Q: What does N12-SX give for a 2D sheet of ordered GeSe$_{0.5}$Te$_{0.5}$ (+0.75% biaxial strain in its plane) (remark: doubtful: it relaxed to a cell whose proportions differ from the given one's by over 8%)?
A: The computed direct gap E$_g$,dir is 1.358 eV, the ΔE vs. the undeformed cell is 0.516 meV atom⁻¹ and the avg. in-plane σ$_{2D}$ (tension > 0) is 0.338 N/m.

Q: What does PBEsol give for Pt$_3$Nb$_2$ (No. 71)?
A: The atomic volume is 15.7 Å³ per atom.

Q: What does PBEsol give for CsNaMgPb (Ama2) (-1.5% uniaxial strain along [001]) (remark: doubtful: the average over energy may be far from the value at the Fermi level itself, and can even change the other way)?
A: The electronic density of states near the Fermi level (within about 0.2 eV) is 0.367 states/eV per atom.

Q: What does GFN1-xTB (tight binding) give for rock-salt VN (Fm-3m) (remark: without LO-TO splitting)?
A: The highest-frequency Γ mode without LO–TO splitting is 350 cm⁻¹.

Task: estimate the DD-r2SCANH result for GaAl$_2$YN$_4$ (No. 65).
Answer: computed energy band gap 3.64 eV

Q: What does r2SCAN give for SnPb$_4$S$_4$Te (No. 107) (+0.5% uniaxial strain along [100]) (remark: doubtful)?
A: The hole eff. mass (directional harmonic avg.) is 0.327 m_0.

Task: estimate the MACE-MPA-0+D3(BJ) (machine-learned potential) result for auric chloride (No. 14).
Answer: atomic volume 27.0 Å³ per atom
Experiment gives it a volume of 26.81 Å³/atom (diffraction).

Task: estimate the MACE-MPA-0 (machine-learned potential) result for Co$_7$PdGe$_4$ (No. 164) (remark: without LO-TO splitting).
Answer: highest-frequency Γ mode without LO–TO splitting 257 cm⁻¹